Simulation summary

When LaMn₂Si₂(1 0 1) (space group I4/mmm) (7.4 Å slab) is calculated with PBEsol, the electron work function is 4.44 eV. We ran optB86b-vdW on TiNiGeV(1 0 0) (space group Pmn2₁) (8.4 Å slab) and found that its electron work function is 4.62 eV. When CrB-type CaSi(0 0 1) (9.7 Å slab) is calculated with r²SCAN, the electron work function is 3.48 eV. We ran PBEsol on the (001) surface of PtPd2 (space group I4/mmm) (17.8 Å film) and found that its electron work function is 5.18 eV. We ran PBE on Mg₃CTe (space group Pm3̄m) and found that its calculated largest gap near EF is 0.767 eV and its calculated energy gap between occupied and unoccupied states is 0.767 eV. When chalcopyrite CdGeP₂ (space group I4̄2d) is calculated with WC, the calculated band gap is 0.69 eV. As measured, it has a band gap of 1.8 eV. When InGaAl2O6 (space group Cm) is calculated with LDA, the calculated band gap is 1.84 eV. We ran PBEsol on Mg₃AlSi₈ (space group R3̄m) and found that its enthalpy of formation is 0.05 eV per atom. We ran PBE+D3(BJ) on a sheet of Ta2Mo2O11 (space group R-3m) (1 layer) and found that its cleaving energy is 0.47 J/m2. We ran r2SCAN+D3(BJ) on a sheet of 3R-MoS2 (space group R3m) (2 layers) and found that its cleaving energy is 0.46 J/m2. We ran PBE on PbSnSeTe(112̄0) (space group R3m) (4.4 Å slab) and found that its electron affinity χ is 3.59 eV. We ran PBEsol on a neutral O vacancy (site 1 of 6) in Ta3NbO10 (space group Amm2) (28-atom cell, from the pure elements) (remark: doubtful: it includes the strain energy of another functional's geometry) and found that its E_form is 6.50 eV. We ran PBEsol on a slab model of the (001) surface of CoFe (~8 Å slab cut parallel to {110} of the cubic parent structure, with Mn occupying the outermost Fe sites) and found that its mean nearest-neighbor separation is 2.372 angstrom, its z_max − z_min of the atomic positions is 6.178 angstrom and its substituent–host NN distance in the slab is 2.428 angstrom. We ran LDA on ordered Si₀.₅Ge₀.₂₅Sn₀.₂₅ (space group P4̄m2) (at a (001) biaxial strain of +2.4%) and found that its calculated energy gap between occupied and unoccupied states is 0.000 eV. We ran r²SCAN on HgCdSTe (space group P3m1) and found that its lattice parameter a is 4.418 angstrom, its c-axis length is 7.233 angstrom, its density is 6.420 g/cm^3, its mean nearest-neighbor separation is 2.629 angstrom and its smallest interatomic separation is 2.536 angstrom. When CdZn₅Se₆ (space group P3m1) is calculated with vdW-DF-cx, the enthalpy of formation is -0.59 eV per atom. When Zn3SeTe2 (space group P3m1) is calculated with Stillinger-Weber (force field), the elastic stiffness coefficient c44 is 25.24 GPa, the Hill-averaged Poisson ratio is 0.321, the speed of sound (longitudinal, polycrystalline) is 4.398 km s⁻¹, the polycrystalline shear wave velocity is 2.259 km s⁻¹ and the ΘD (elastic) is 252.8 K. When ordered Cd₀.₅Zn₀.₅S(112̄0) (space group P3m1) (6.0 Å slab) is calculated with PBE, the mean nearest-neighbor separation is 2.357 angstrom, the film thickness (nucleus to nucleus) is 4.443 angstrom and the smallest interatomic separation is 2.268 angstrom. When FeNiB₂(0 1 0) (space group Pmc2₁) (3.9 Å slab) is calculated with r²SCAN, the net magnetic moment μ is 0.54 Bohr magnetons per atom. When MgCdSn2O6 (space group R3) is calculated with SevenNet-l3i5+D3(BJ) (machine-learned potential), the polycrystalline shear modulus in the Voigt-Reuss-Hill approximation is 58.22 GPa, the Young's modulus (Voigt–Reuss–Hill average) is 153.3 GPa, the elastic stiffness coefficient c11 is 262.1 GPa, the elastic stiffness coefficient c12 is 128.9 GPa, the elastic stiffness coefficient c13 is 82.26 GPa and the elastic stiffness coefficient c33 is 181.6 GPa. When TiSiO₄(0 1 0) (space group Cmmm) (9.4 Å slab) is calculated with rigid-ion Morse (force field), the surface formation energy is 1.78 J/m2. We ran r2SCAN+D4 on ordered In₀.₂₅Ga₀.₇₅Se (space group P2₁/m) and found that its harmonic average of the effective mass of holes over crystal directions is 0.303 m₀. We ran PBEsol on Al₂CS (space group R3m) and found that its ΘD (elastic) is 629.5 K. We ran PBEsol on GeSi₂C₂Sn(1 0 0) (space group Imm2) (4.7 Å slab) and found that its DOS near EF (about ±0.2 eV) is 0.364 states/eV per atom. We ran rev-vdW-DF2 on ScAl₂GaO₆ (space group R3) and found that its calculated largest gap near EF is 4.447 eV and its calculated energy gap between occupied and unoccupied states is 4.447 eV. We ran PW91 on Pd₂HgTe₃ (space group P3̄m1) and found that its volume per atom is 25.5 Å³/atom. When ZrSe₃ (space group P2₁/m) is calculated with PBE+D3(BJ), the lattice parameter a is 5.346 angstrom, the b lattice parameter is 3.721 angstrom, the c-axis length is 9.325 angstrom, the density is 5.925 g/cm^3, the mean nearest-neighbor separation is 2.559 angstrom and the β (conventional cell) is 97.41 deg. Experiment gives it a = 5.415, b = 3.753, c = 9.473 Å (295 K, powder X-ray diffraction, on the paper's own axes). We ran PBE on the (100) surface of TiCoSi (space group Pnma) (9.2 Å film) and found that its surface formation energy is 2.65 J/m2. We ran PBE+D3(BJ) on C substituting for N (site 4 of 4) in In3Al2GaN6 (space group Cm) (1 in 24) (remark: doubtful: it includes the strain energy of another functional's geometry) and found that its substitution energy E_sub is 3.76 eV. We ran WC on a (001) film of PbSe (about 9 Å thick, with Ba for the outermost Pb) and found that its calculated direct band gap is 1.303 eV. We ran PBE+D3 on the (100) surface of SnCO4 (space group I-4) (9.7 Å film) and found that its electron affinity χ is 6.44 eV. When MgPbSeTe(112̄0) (space group R3m) (4.3 Å slab) is calculated with PBE, the electron affinity χ is 3.28 eV.